Computed values

We ran r2SCAN on Ni3 O12 Pb1 Sn4 in #204 and found that its calculated band gap on the k-point mesh, which may exceed the true gap (0 if below 0.1 eV) is 1.37 eV.

Measurements on MnWO4 (P2/c) find an ordered moment of 4.6 μB (for Mn, at a low temperature, by neutron powder diffraction, on a polycrystal). When hübnerite (MnWO₄) (ferromagnetic configuration) is calculated with LDA (VWN)+U, the maximum local spin moment is 4.301 Bohr magnetons.

When ordered PdGe₀.₅Si₀.₅ in #26 (biaxially strained by +1.5% in the (001) plane) is calculated with PBEsol, the unit-cell edge length a is 3.571 Å, the length of lattice vector b is 6.238 Å, the lattice constant c is 5.547 Å, the density is 8.427 g/cm^3, the average distance from each atom to its closest neighbor is 2.452 Å and the shortest Si–neighbor distance in the first coordination shell is 2.416 Å.

When Ag5 Hf1 Sn2 in #25 (biaxially strained by -1% in the (100) plane) is calculated with r2SCAN, the first-shell Hf bond distance (max.) is 3.237 Å and the relative change in the (100) interplanar spacing is 0.969 %.

We ran PBE on Bi1 Fe1 Pb1 Sr1 in #139 and found that its net magnetic moment μ is 0.00 μB per atom.

When As1 Ga1 Pb2 Y2 in #38 is calculated with PET-MAD-S 1.6 (machine-learned potential) (remark: without LO-TO splitting), the highest Γ-point phonon frequency is 175 cm⁻¹.

When Pb4SnS2Te3 in C2/m (-0.5% biaxial strain in the (001) plane) is calculated with PBEsol, the average volume per atom is 29.7 A^3/atom.

We ran MACE-MPA-0+D3(BJ) (machine-learned potential) on In1 O3 Y1 in #156 and found that its formation energy from the elements is -2.69 eV per atom.

When B3PAs2 in Imm2 (+2.4% biaxial strain in the (100) plane) is calculated with rev-vdW-DF2, the strain-induced change in total energy is 16.42 meV per atom and the average in-plane stress (σ_xx + σ_yy)/2 (tensile > 0) is 7.957 GPa.

We ran HSEsol on Ag3 Li4 Na1 S4 in #215 (biaxially strained by +1% in the (001) plane) and found that its calculated E_gap is 1.97 eV.

Measurements on unstrained Cu2O (Pn-3m) find a volume of 12.96 Å³/atom (diffraction). We ran LDA on Cu2O in Pn-3m (+2.4% biaxial strain in the (001) plane) and found that its average volume per atom is 12.2 A^3/atom.

In experiments on HfO2 (monoclinic, P21/c) at ambient pressure, the band gap is 5.7 eV. When monoclinic HfO2 in P21/c (at 5 GPa) is calculated with HSE06@PBE, the calculated E_gap is 6.03 eV.